First-principles data

Task: estimate the PBEsol+D3(BJ) result for calcia.
Answer: theoretical lowest direct band-gap energy E_dir 3.957 eV
Experimentally, it has a smallest direct gap of 7.08 eV (assigned to Γ though others put the least direct gap at X, at an unstated temperature).

Task: estimate the r²SCAN+D4 result for LiAgO2 in C2/c.
Answer: theoretical lowest direct band-gap energy E_dir 1.568 eV

Task: estimate the GW (G₀W₀@r²SCAN) result for CaZnP in C2/m.
Answer: theoretical lowest direct band-gap energy E_dir 1.575 eV

Q: What does HISS+SOC give for strontium nitride iodide in P6_3/mmc (at a pressure of 0.5 GPa)?
A: The theoretical lowest direct band-gap energy E_dir is 3.368 eV.

Q: What does DSH give for RbCaH2F in P4/mmm (+1.6% uniaxial strain along [100])?
A: The theoretical lowest direct band-gap energy E_dir is 6.177 eV.

Task: estimate the DFT-HSE06 result for Cs1 La1 Se1 Te1 in R3m.
Answer: theoretical lowest direct band-gap energy E_dir 2.879 eV

Q: What does DFT (LDA) give for Ga1 In1 S2 Se1 in Cmc2_1 (uniaxially strained by -2.25% along [010])?
A: The theoretical lowest direct band-gap energy E_dir is 1.301 eV.

Q: What does evGW@r²SCAN give for cubic barium fluoride (under biaxial strain of -1.6% in the (110) plane)?
A: The theoretical lowest direct band-gap energy E_dir is 11.13 eV.
When unstrained BaF2 (Fm-3m) is measured, the smallest direct gap is 11.0 eV (far-UV reflectance).

Task: estimate the GW (G₀W₀@r²SCAN) result for silicon carbide in P4_2/mnm (uniaxially strained by -1% along [100]).
Answer: theoretical lowest direct band-gap energy E_dir 3.932 eV
Experiment gives unstrained SiC (3C, F-43m) a smallest direct gap of 5.8 eV (X5v-X1c critical point transition, assigned with band calculation, reflectivity).

Q: What does DFT-HSE06 give for Ti2Pt2SnSi in R3m?
A: The theoretical lowest direct band-gap energy E_dir is 1.729 eV.

Task: estimate the DFT-HSE06 result for Al1 Ga4 In1 Sb6 in P3m1.
Answer: theoretical lowest direct band-gap energy E_dir 0.490 eV and mh* (harmonic average over directions) 0.112 m_e

Task: estimate the DFT-HSE06 result for AlBN2 in P3m1 (at 10 GPa).
Answer: theoretical lowest direct band-gap energy E_dir 6.946 eV

Task: estimate the rVV10 result for TlSnCl3 in R-3.
Answer: theoretical lowest direct band-gap energy E_dir 3.139 eV

Task: estimate the DFT-HSE06 result for alpha-tin (under biaxial strain of +2.4% in the (001) plane, other dimensions fixed) (remark: doubtful).
Answer: theoretical lowest direct band-gap energy E_dir 0.208 eV
In experiments on unstrained Sn (α, Fd-3m), the band gap is 0.0 eV (300 K).

Task: estimate the DFT-HSE06 result for Al4 As1 Sb3 in P-4m2 (+2% strain along [100], no Poisson relaxation).
Answer: theoretical lowest direct band-gap energy E_dir 1.453 eV

Q: What does DFT-HSE06 give for MgCdZn2S4 in R3m?
A: The theoretical lowest direct band-gap energy E_dir is 2.790 eV.

Q: What does DFT-HSE06 give for Mg4 S4 Se1 Te1 Zn2 in Cm (strained +4.5% in shear between [001] and [010])?
A: The theoretical lowest direct band-gap energy E_dir is 3.442 eV, the E_strained − E_unstrained is 2.747 meV per atom and the shearing stress is 0.820 GPa.

Task: estimate the HSE12s result for Br1 Cl5 Ga1 Ge1 Na1 in P1.
Answer: theoretical lowest direct band-gap energy E_dir 3.855 eV

Q: What does DFT-HSE06 give for half-Heusler TaCoSn in F-43m?
A: The theoretical lowest direct band-gap energy E_dir is 1.958 eV and the mh* (harmonic average over directions) is 1.123 m_e.

Q: What does N12-SX give for Cd1 Ga4 O8 Zn1 in R3m (cell parameters taken from CdZnIn4O8)?
A: The theoretical lowest direct band-gap energy E_dir is 2.012 eV.

Task: estimate the HISS result for F5 In1 Sr1 in P-1.
Answer: theoretical lowest direct band-gap energy E_dir 6.858 eV

Task: estimate the PBE0 result for Bi1 F5 Na2 O1 in I4mm.
Answer: theoretical lowest direct band-gap energy E_dir 4.579 eV

Task: estimate the DFT-r2SCAN result for K2 Li2 Se4 Ti1 in C222.
Answer: theoretical lowest direct band-gap energy E_dir 2.061 eV

Q: What does DFT-HSE06 give for zinc-blende cadmium selenide in F-43m?
A: The theoretical lowest direct band-gap energy E_dir is 1.508 eV.
Experiment gives it a band gap of 1.7 eV (sphalerite, 300 K, direct).

Q: What does DFT-HSE06 give for Al2 In3 N8 Sc3 in P2/m (uniaxially strained by -1% along [010])?
A: The theoretical lowest direct band-gap energy E_dir is 3.401 eV.

Q: What does evGW@r²SCAN give for Br1 H1 I1 Na1 in Pm?
A: The theoretical lowest direct band-gap energy E_dir is 6.858 eV.

Q: What does DFT-PBEsol give for chalcopyrite copper aluminum sulfide?
A: The theoretical lowest direct band-gap energy E_dir is 1.764 eV.
Measurements on CuAlS2 (I-42d) find a band gap of 3.49 eV (chalcopyrite).

Task: estimate the MS-PBEl result for Ag2Cu2TiSe4 in I-42m.
Answer: theoretical lowest direct band-gap energy E_dir 1.623 eV

Task: estimate the DFT-r2SCAN result for Cs2 Ge1 Hg1 Se4 in I-42m (uniaxially strained by -3.6% along [110]).
Answer: theoretical lowest direct band-gap energy E_dir 2.008 eV

Task: estimate the DFT (LDA) result for Cs1 Se1 Te1 Y1 in R3m (cell parameters taken from CsAcTeSe).
Answer: theoretical lowest direct band-gap energy E_dir 1.819 eV

Q: What does DFT-HSE06 give for Cu2 O2 Sr1 in I4_1/amd (uniaxially strained by +1.6% along [110])?
A: The theoretical lowest direct band-gap energy E_dir is 3.130 eV.
In the lab, unstrained Cu2 O2 Sr1 (tetragonal, I41/amd) shows an optical gap of 3.3 eV (direct, approximate).

Task: estimate the HSEsol result for ZrO2 in C2/m.
Answer: theoretical lowest direct band-gap energy E_dir 6.042 eV
Measurements on ZrO2 (monoclinic, P21/c) find a smallest direct gap of 5.3 eV (electron energy loss spectroscopy).